Simulation summary

Compound	Case	Method	Remark	Result	observed
CsCl-type CoSi	-	DFT (PBE)	without LO-TO splitting	top zone-centre optical mode 264 cm-1	CoSi (B20 cubic, P213): highest zone-centre phonon 423.4 cm⁻¹ (single crystal, 40 K, inelastic neutron scattering)
W2SSe3	two-dimensional crystal	PBE0@PBE	doubtful	ionization energy 6.0 eV	-